| Compound | Space group | System | experimental value | Theory | Calculated minimum vertical band gap [eV] |
|---|---|---|---|---|---|
| SiGe | Pmma, orthorhombic | - | - | PBEsol | 0.496 |
| Li5NCl2 | R-3m, rhombohedral | under uniaxial strain of +1.5% in the [1-100] direction, other dimensions fixed | - | HSE06 | 3.138 |
| AuAg2Cl3 | Cmcm, orthorhombic | - | - | PBEsol | 0.220 |
| monoclinic lithium zirconium oxide | C2/c, monoclinic | (001) in-plane biaxial strain of -1% | unstrained Li2ZrO3 (C2/c): smallest direct gap = 5.5 eV (powder, UV-vis diffuse reflectance) | PBE | 3.936 |
| GeHfO4 | F-43m, cubic | - | - | PBE0 | 6.878 |
| InGa3O6 | Cm | +3% biaxial strain in the (001) plane | In0.5Ga1.5O3 (alloy, monoclinic beta-Ga2O3 type (dominant), C2/m): band gap = 4.55 eV (film) | HSE06@PBE | 2.835 |
| elemental sulfur | P3_121, trigonal | - | - | HSE06@PBE | 3.152 |
| anatase-type zirconium oxide | - | - | ZrO2 (monoclinic, P21/c): smallest direct gap = 5.3 eV (electron energy loss spectroscopy) | mBJ | 5.026 |